Computed values

formula	space group	system	functional	remark	result	measured
trigonal Mo3WTaP5	P3m1, no. 156	Mo_{P}^0 (site 4 of 5), 30-atom cell	PBE	-	density of states within about 0.4 eV of the Fermi level 0.401 states/eV per atom	-
monoclinic GeSi2N4	Pm, no. 6	Vac_{N}^0 (site 8 of 8), 28-atom cell, from the pure elements	MACE-MPA-0 (machine-learned potential)	-	formation energy 4.73 eV	-
monoclinic AlMoB	C2/c, no. 15	Ga_{Al}, 1 in 10	PBEsol	-	density of states within about 0.4 eV of the Fermi level 0.237 states/eV per atom	-
trigonal Sn2TiS5Se	P3m1, no. 156	Cl_{S} (site 2 of 5), 1 in 20	PBE+D3(BJ)	-	lattice constant a 3.610 Å; lattice constant c 17.40 Å; mean distance from the doped site to its 3 nearest neighbours 2.730 Å; change in volume per atom 0.622 %	-
trigonal MnSc2GeTe5	P3m1, no. 156	-	rev-vdW-DF2	-	calculated gap between filled and empty levels 0.000 eV	-
trigonal GaIn3Se2S2	P3m1, no. 156	In_{i}^0, 32-atom cell, from the pure elements	LDA	doubtful: it includes the strain energy of another functional's geometry	formation energy 1.06 eV	-
TaC	F-43m	(110) surface, 5.0 Å film	r2SCAN	doubtful: it includes the strain energy of another functional's geometry	surface energy 2.40 J/m²	TaC (phase not stated): mean surface energy = 1.29 J/m² (1373 K)
(11-20) rhombohedral Al4InSb5 surface	R3m, no. 160	8.8 Å film	PBEsol	-	mean distance to the nearest neighbour 2.677 Å; distance between the film's outermost nuclei 7.703 Å; shortest distance between two atoms 2.650 Å	-
(100) orthorhombic RhTe2 surface	Pnnm, no. 58	5.4 Å film	revPBE	doubtful: it includes the strain energy of another functional's geometry	surface energy 0.77 J/m²	-
SrCu2As2	I4/mmm	-	r2SCAN	-	lattice constant a 4.188 Å; lattice constant c 10.83 Å	a = 4.272, c = 10.2 Å (ThCr2Si2-type tetragonal, 300 K, powder XRD)
ScPtBi	F-43m	-	LDA	-	calculated band gap 0.00 eV	-
tetragonal NbTaMgO6	P42nm, no. 102	-	HSE06@PBE	-	calculated smallest direct gap 4.365 eV	-
tetragonal RuTiSr2O6	P4/mmm, no. 123	Na_{Sr}, 1 in 8	LDA	-	density of states within about 0.4 eV of the Fermi level 0.350 states/eV per atom	-
(11-20) trigonal ZnMnOTe surface	P3m1, no. 156	7.8 Å film	SevenNet-l3i5 (machine-learned potential)	-	surface energy -0.09 J/m²	-
(11-20) rhombohedral Zn5S4Se surface	R3m, no. 160	3.9 Å film	PW91	doubtful: it includes the strain energy of another functional's geometry	surface energy 0.38 J/m²	-
hcp Mg	P63/mmc	Li substituting for Mg, 1 in 36	PBEsol	-	mean distance from the doped site to its 12 nearest neighbours 3.152 Å; change in volume per atom -0.454 %	-
CsRbPtCl6	F-43m	-	PBE	-	hole mass (harmonic mean over directions) 3.384 m_e; shear modulus (Hill average) 5.36 GPa; Young's modulus (Hill average) 13.63 GPa; highest zone-centre vibration of the computed cell 319.4 cm⁻¹; energy of mixing from Rb2PtCl6 and Cs2PtCl6 in the Fm-3m structure 2.463 meV/atom; Poisson's ratio (Hill average) 0.271	-
(100) monoclinic ZnMg5O6 surface	C2/m, no. 12	6.3 Å film	PBEsol	-	electron affinity 2.05 eV	-
(010) orthorhombic W3Ta surface	Cmmm, no. 65	6.8 Å film	vdW-DF-C09	doubtful: it includes the strain energy of another functional's geometry	surface energy 3.79 J/m²	-
tetragonal In2CuO4	I41/amd, no. 141	Ge_{In}, 1 in 8	PBEsol	-	lattice constant a 6.264 Å; lattice constant c 8.847 Å; mean distance from the doped site to its 6 nearest neighbours 1.952 Å; change in volume per atom -1.927 %	-
tetragonal SiGe2C	P-4m2, no. 115	Ga_{Si}, 1 in 8	rSCAN	-	density of states within about 0.4 eV of the Fermi level 0.136 states/eV per atom	-
monoclinic Sn2TaS5Se	Cm, no. 8	nanosheet, 1 layer	PBE	-	density of states within about 0.2 eV of the Fermi level 0.209 states/eV per atom	-
rhombohedral W2MoC3	R32, no. 155	-	PBE	-	density of states within about 0.4 eV of the Fermi level 0.180 states/eV per atom; Drude plasma energy (mean over directions) 3.131 eV; Drude plasma energy (in the basal plane) 3.382 eV; Drude plasma energy (along c) 2.557 eV; resistivity times mean free path, ρλ (mean over directions) 25.99 10⁻¹⁶ Ω m²; resistivity times mean free path, ρλ (in the basal plane) 22.71 10⁻¹⁶ Ω m²	-
hexagonal Mg2PCl	P-6m2, no. 187	-	HSE06@PBE	-	calculated smallest direct gap 2.043 eV	-
TaWC	P3m1	neutral W vacancy, 27-atom cell	MS2	-	density of states within about 0.4 eV of the Fermi level 0.351 states/eV per atom	-
(110) β-Mg2Si surface	-	4.5 Å film	PBEsol	-	ionization energy 3.81 eV	-
hexagonal ReB2	-	Vac_{Re}^0, 24-atom cell, Re-rich	PBEsol	-	formation energy 6.06 eV	-
monoclinic TiBaO3	Pm, no. 6	Vac_{Ba}^0, 30-atom cell	r2SCAN	doubtful	calculated widest gap near the Fermi level 2.115 eV	TiBaO3 (P4mm): band gap = 3.2 eV (undoped)
TiGeO4	Cmmm	(010) surface, 9.6 Å film	PBEsol	-	ionization energy 7.47 eV	-
RbSbF6	R-3	(11-20) surface, 3.9 Å film	PBEsol	-	electron affinity 3.90 eV	-
In3Al2As5	Imm2	(100) surface, 8.4 Å film	PBE+D3	-	electron affinity 3.81 eV	-
Cr2ICl5	-	sheet	r2SCAN	-	largest spin moment on one atom 2.819 μB	-